DFT results

r²SCAN+rVV10 run on rhombohedral Ba₂CuO₂Cl (R3̄m) finished: magnetic moment = 0.00 Bohr magnetons per atom
DFT (PBE) run on cubic Hf₄Ir₃ (I4̄3d) finished: density = 15.80 g/cm^3, formation energy with respect to competing phases = 216 meV per atom, energy of cohesion = 7.44 eV atom⁻¹, DOS(EF) = 1.17 per eV per atom
r²SCAN+U run on orthorhombic MgFeCrO₄ (Imma) finished: enthalpy of formation = -2.35 eV atom⁻¹
r2SCAN meta-GGA run on monoclinic GePN₃ (Cc) finished: magnetic moment = 0.00 Bohr magnetons per atom
r2SCAN meta-GGA run on orthorhombic La₃Fe₂Ni₁₃ (Cmmm) finished: largest atomic magnetic moment = 2.99 Bohr magnetons, net magnetization = 0.46 T, magnitude of the spin polarisation of the Fermi-level density of states = 42 %, lowest energy among non-FM spin configurations, referenced to FM = 31 meV per magnetic atom
HSEsol run on monoclinic K₂BrCl (Cm) finished: calculated bandgap energy = 5.75 eV
r²SCAN+rVV10 run on β-manganese dioxide finished: bulk modulus B0 = 260 GPa [observed: bulk modulus = 260 GPa (pyrolusite, isothermal)]
r2SCAN meta-GGA run on hexagonal Li₂AuAs (P6₃/mmc) finished: atomic volume = 16.9 Å³ per atom
r²SCAN+rVV10 run on triclinic MnV(BO₃)₂ (P1̄) finished: magnetic moment = 0.00 Bohr magnetons per atom
r2SCAN meta-GGA run on rhombohedral Co₅NbO₈ (R3̄m) finished: magnetic moment = 0.14 Bohr magnetons per atom
r2SCAN meta-GGA run on rhombohedral CsRbSr₂F₆ (R32) finished: atomic volume = 20.9 Å³ per atom
r2SCAN meta-GGA run on Mn2SiO4 (P-42m) finished: calculated lowest direct bandgap = 2.20 eV
r²SCAN linear response, Monte Carlo run on Ruddlesden-Popper K₃Ni₂F₇ finished: antiferromagnetic ordering temperature T_N from linear-response exchange parameters = 180 K
r²SCAN+U run on monoclinic Mn₂CrO₄ (C2/c) (remark: the magnetic order is undecided) finished: magnetic moment = 0.29 Bohr magnetons per atom [observed: Mn2CrO4 (spinel): saturation moment per atom = 0.154 μB]
r²SCAN+rVV10 run on rhombohedral BiSn₄AsTe₄ (R3̄m) finished: magnetic moment = 0.00 Bohr magnetons per atom
the RPA on formation and cohesion (on PBEsol's orbitals) run on Be2C (Fm-3m) finished: random-phase-approximation (RPA) formation energy = -0.36 eV atom⁻¹, RPA cohesive energy = 4.80 eV atom⁻¹ [observed: formation enthalpy = -117.15 kJ/mol (298.15 K), cohesive energy = 5.12 eV per atom (cubic, atomization energy from thermochemical data at 298 K)]
r2SCAN meta-GGA run on orthorhombic Zr₂TaNbB₄ (Pmm2) finished: density = 8.39 g/cm^3, energy of cohesion = 7.09 eV atom⁻¹, DOS(EF) = 0.51 per eV per atom
DFT (PBEsol) run on HfVMn2 (Fm-3m) finished: density = 10.63 g/cm^3, DOS(EF) = 0.69 per eV per atom
r2SCAN meta-GGA run on tetragonal Ca₃Ru₆Ga₂Ge₄ (I4/mmm) finished: largest atomic magnetic moment = 0.66 Bohr magnetons, net magnetization = 0.00 T, magnitude of the spin polarisation of the Fermi-level density of states = 0.0 %, lowest energy among non-FM spin configurations, referenced to FM = 0.0 meV per magnetic atom
r²SCAN+rVV10 run on RbAg3Te2 (P-1) finished: atomic volume = 28.1 Å³ per atom [observed: RbAg3Te2 (C2/m): volume = 28.47 Å³/atom (diffraction)]
r²SCAN+D4 run on orthorhombic LiBi₃O₄I₂ (Amm2) finished: density = 7.64 g/cm^3
r2SCAN meta-GGA run on orthorhombic SrRh₃Ge₂ (Imma) finished: magnetic moment = 0.00 Bohr magnetons per atom
DFT (PBE) run on tetragonal HoMo₂Ru₄Ge₂ (P4/mmm) finished: elastic shear modulus = 80 GPa, Young's modulus E = 209 GPa
r²SCAN+rVV10 run on orthorhombic Cs₃MnBr₅ (Cmcm) finished: atomic volume = 35.4 Å³ per atom [observed: Cs3MnBr5 (I4/mcm): volume = 39.83 Å³/atom (diffraction)]